DFT results

stannite Cu2CdGeSe4 (I-42m), -1% biaxial strain in the (001) plane
functional: PBEsol+D3(BJ)
energy relative to the unstrained cell: 1.035 meV/atom
mean in-plane stress, positive in tension: -0.693 GPa

In2PdY6 (P-62m, No. 189), sheared by +3.6% between the [1-100] and [11-20] axes
functional: TASK
density of states within about 0.2 eV of the Fermi level: 1.102 states/eV per atom

SnBaLi2STeSe2 (Cm, No. 8)
functional: MACE-MPA-0 (machine-learned potential)
formation energy: -1.13 eV/atom

chalcopyrite silver indium ditelluride, under 2 GPa
functional: DFT-HSE06
lattice constant a: 6.431 Å
lattice constant c: 12.64 Å
density: 6.071 g/cm³
mean distance to the nearest neighbour: 2.764 Å
shortest distance from Ag to its first shell of neighbours: 2.759 Å
longest distance from Ag to its first shell of neighbours: 2.759 Å
expt.: AgInTe2 (chalcopyrite, I-42d) at ambient pressure: a = 6.43, c = 12.59 Å, density 6.12 g/cm³ (X-ray)

Be4Zn2Se5Te (P3m1)
functional: DFT-PBEsol
volume: 19.6 Å³/atom

Sn3Cu2Ag2Pd5 (Imm2, No. 44)
functional: SOGGA
density of states within about 0.4 eV of the Fermi level: 0.393 states/eV per atom

InNiLa2Mg (P4/mmm, No. 123), sheared by +4.5% between the [110] and [001] axes
functional: HSE12s
theoretical band gap: 0.00 eV

FePd2Ni5 (I4/mmm)
functional: DFT-PBEsol
lattice constant a: 3.643 Å
lattice constant c: 14.00 Å
density: 10.05 g/cm³
mean distance to the nearest neighbour: 2.472 Å
shortest distance from Fe to its first shell of neighbours: 2.438 Å
longest distance from Fe to its first shell of neighbours: 2.576 Å

SiCl2F3At (Cmce), at 0.5 GPa
functional: r2SCAN+D3(BJ)
theoretical smallest direct gap: 2.526 eV

SrAuBi (I41md)
functional: HISS+SOC
remark: doubtful: it includes the strain energy of another functional's geometry
energy relative to the P-6m2 structure: 43.95 meV/atom

In2B2Al3As7 (R3m)
functional: MVS
remark: doubtful: so small a gap may close between the k-points
median energy of the optical transitions: 4.854 eV

LaHg5Sr4 (P4/mmm, No. 123)
functional: MACE-MPA-0 (machine-learned potential)
bulk modulus: 31 GPa

MoCo7 (P-6m2)
functional: PET-OMat-S (machine-learned potential)
volume: 11.2 Å³/atom

Mo3S4 (R-3, No. 148), uniaxial [1-100] strain of -2.25%
functional: CHGNet 0.3.0 (machine-learned potential)
volume: 19.8 Å³/atom
expt.: unstrained Mo3S4 (R-3): volume 18.99 Å³/atom (diffraction)

AgAuO2 (R-3m, No. 166)
functional: DFT-r2SCAN
density: 9.170 g/cm³
mean distance to the nearest neighbour: 2.098 Å
lattice constant a: 3.440 Å
lattice constant c: 17.86 Å
mean distance from the Au site to its 6 nearest neighbours: 2.183 Å

Sn3GaPd2Sc3 (P-6, No. 174), using the Sc3Pd2Al3Ga cell parameters
functional: DFT-PBEsol
density of states within about 0.2 eV of the Fermi level: 0.401 states/eV per atom

InAlPAs (P3m1)
functional: SevenNet-l3i5 (machine-learned potential)
shear modulus (Hill average): 32.25 GPa
Young's modulus (Hill average): 82.48 GPa
elastic constant C11: 105.3 GPa
elastic constant C12: 39.07 GPa
elastic constant C13: 36.48 GPa
elastic constant C33: 126.0 GPa

In2Al5P5Sb2 (R3m), -1.5% uniaxial strain along [11-20]
functional: DFT-HSE06
theoretical smallest direct gap: 1.101 eV
energy relative to the unstrained cell: 1.898 meV/atom
uniaxial stress, positive in tension: -1.643 GPa

PtVSe3Te (Cm, No. 8)
functional: MS-PBEl
density of states within about 0.2 eV of the Fermi level: 0.186 states/eV per atom
spin polarisation near the Fermi level: 10.84 %
largest spin moment on one atom: 1.327 μB

FeCaTeO6 (P312, No. 149), parallel spin alignment
functional: DFT-r2SCAN
remark: doubtful: the cell isn't fully relaxed
magnetic moment: 0.22 μB/atom

Ga3PdSr2 (P-6m2, No. 187)
functional: DFT-PBEsol
density of states within about 0.2 eV of the Fermi level: 0.639 states/eV per atom

Ir3MoZr4 (I4/mmm, No. 139)
functional: DFT-PBEsol
elastic constant C33: 329.9 GPa
elastic constant C44: 69.07 GPa
Poisson's ratio (Hill average): 0.332
longitudinal speed of sound in a polycrystal: 4.977 km/s
transverse speed of sound in a polycrystal: 2.495 km/s
elastic Debye temperature: 321.4 K

Zn3Hg2Se4Te (Imm2, No. 44)
functional: MACE-MPA-0 (machine-learned potential)
bulk modulus: 47 GPa

Ni2Cu3Au3 (P2/m)
functional: DFT-r2SCAN
theoretical band gap: 0.00 eV

Sn3Si6C (Imm2, No. 44), +1% equibiaxial strain in (001)
functional: WC
remark: doubtful: the k-mesh, or the interpolation on it, may be too coarse
density of states within about 0.2 eV of the Fermi level: 0.136 states/eV per atom

CaO6I2 (C2/c)
functional: DFT-PBEsol
formation energy: -1.17 eV/atom
expt.: CaO6I2 (P21/c): formation enthalpy -239.6 kcal/mol, or -1.154 eV/atom (298 K)

AuCsS2 (Cmcm, No. 63)
functional: DD-r2SCANH
theoretical smallest direct gap: 3.243 eV

Ruddlesden–Popper SRO327 (I4/mmm, No. 139)
functional: EV93
density of states within about 0.4 eV of the Fermi level: 0.332 states/eV per atom
spin polarisation near the Fermi level: -49.18 %
largest spin moment on one atom: 1.410 μB

RuCu3Al6 (P3m1)
functional: DFT (LDA)
density of states within about 0.2 eV of the Fermi level: 0.205 states/eV per atom

NiPd2HfGe2 (P-4m2, No. 115)
functional: PET-OMat-S (machine-learned potential)
formation energy: -0.37 eV/atom

Al5CoTi2 (P4/mmm, No. 123), under 3 GPa
functional: PBEsol+DMFT
largest lasting moment of a d shell in the paramagnet: 0.459 μB
largest instantaneous moment of a d shell: 1.647 μB
mass enhancement of the quasiparticles: 1.424

ScSbTe3 (Cmc21, No. 36)
functional: HSE06+D3(BJ)
theoretical smallest direct gap: 1.437 eV